At the GGA-PBEsol level, CoNi in P4/nmm, #129 (2 + 2 superlattice) shows a volume of 10.3 Å³ per atom. At the SevenNet-0 (machine-learned potential) level, Co2Ag in I4/mmm (remark: doubtful: it relaxed to a cell whose proportions differ from the given one's by over 8%) shows a volume of 13.1 Å³ per atom. According to GGA-PBEsol, LaCoGeP in P4/nmm has a volume of 19.0 Å³ per atom. At the PET-OMAD-S (machine-learned potential) level, InAu2Sb in Amm2, #38 shows a volume of 21.2 Å³ per atom. According to HSE06 hybrid DFT, SrAgBi in P6_3mc, #186 has a volume of 30.4 Å³ per atom. When SrAgBi (P63/mmc) is measured, the volume is 29.10 Å³/atom (diffraction). According to r2SCAN meta-GGA, Ti2Ni3 in Cmcm, #63 has a volume of 12.6 Å³ per atom. According to PET-OMat-S (machine-learned potential), BaSrNi2S6 in P-3m1, #164 (2 + 2 superlattice) has a volume of 21.3 Å³ per atom. At the GGA-PBEsol level, LaZrMn4 in Pmma, #51 (2 + 2 superlattice) shows a volume of 15.1 Å³ per atom. According to WC, NaSrHgBi in F-43m has a volume of 29.7 Å³ per atom. According to r2SCAN meta-GGA, Cu2CdGeSe2S2 in Fmm2, #42 (1 + 1 superlattice) has a volume of 21.4 Å³ per atom. According to GGA-PBEsol, TiB in Pnma has a volume of 10.4 Å³ per atom. In experiments on it, the volume is 10.67 Å³/atom (diffraction). At the DFT-LDA level, HfTiGe in P4/mbm, #127 (1 + 1 superlattice) shows a volume of 17.0 Å³ per atom. According to r2SCAN meta-GGA, Ti2Ta2Ru2Co3Ni3 in R3m, #160 (1 + 1 superlattice) has a volume of 13.0 Å³ per atom. At the GGA-PBEsol level, ReMoB2 in I-4m2, #119 (1 + 1 superlattice) shows a volume of 10.0 Å³ per atom. According to GGA-PBEsol, SmInSe2 in R-3m, #166 has a volume of 27.6 Å³ per atom. At the PET-MAD-S 1.6 (machine-learned potential) level, Pd2S in P6_3/mmc, #194 shows a volume of 15.9 Å³ per atom. According to r2SCAN meta-GGA, SrY2Se2S2 in P2, #3 (2 + 2 superlattice) has a volume of 28.8 Å³ per atom. At the PET-OMat-S (machine-learned potential) level, Sc2AsBi in R-3m shows a volume of 23.8 Å³ per atom. According to GGA-PBEsol, SrCaPd4Al2 in P21/m (2 + 2 superlattice) has a volume of 20.5 Å³ per atom. At the rev-vdW-DF2 level, α-stannous sulfide in Pnma, #62 shows a volume of 24.5 Å³ per atom. In experiments on SnS (Pnma), the volume is 24.19 Å³/atom (diffraction). According to rev-vdW-DF2, TaSe2 (tantalum(IV) selenide) in R-3m, #166 has a volume of 22.3 Å³ per atom. Measurements on TaSe2 (P63/mmc) find a volume of 21.67 Å³/atom (diffraction). At the PET-OMAD-S (machine-learned potential) level, SrCdBiH in P4/nmm shows a volume of 23.0 Å³ per atom. According to PET-OMat-S (machine-learned potential), Ti4CrWAl2Ga2 in Pm (4 + 4 superlattice) has a volume of 16.0 Å³ per atom. At the DFT-LDA level, SnO (tin(II) oxide) in Pbcm, #57 shows a volume of 16.8 Å³ per atom. Experimentally, SnO (P4/nmm) has a volume of 17.46 Å³/atom (diffraction). At the GGA-PBEsol level, SnAu in P6/mmm, #191 (4 + 4 superlattice) shows a volume of 22.3 Å³ per atom. Experimentally, SnAu (P63/mmc) has a volume of 22.35 Å³/atom (diffraction). According to r2SCAN meta-GGA, Cs3CuAgI in P4/mmm (1 + 1 superlattice) has a volume of 45.1 Å³ per atom. At the r2SCAN meta-GGA level, Sn2Ge2SeSTe2 in Pm, #6 (1 + 1 superlattice) shows a volume of 27.6 Å³ per atom. At the PET-OMAD-S (machine-learned potential) level, Ba2CuZn4Ge3 in P-4m2, #115 shows a volume of 20.5 Å³ per atom. According to HSE06 hybrid DFT, Ru3P2 in P-3m1 has a volume of 13.5 Å³ per atom. According to GGA-PBEsol, Hf2Zr2C in P4mm, #99 (2 + 2 superlattice) has a volume of 18.8 Å³ per atom. According to OFR2, Mo2C (molybdenum hemicarbide) in P-3m1, #164 has a volume of 12.4 Å³ per atom. According to GGA-PBEsol, BAl2PSb2 in Imm2, #44 has a volume of 21.9 Å³ per atom.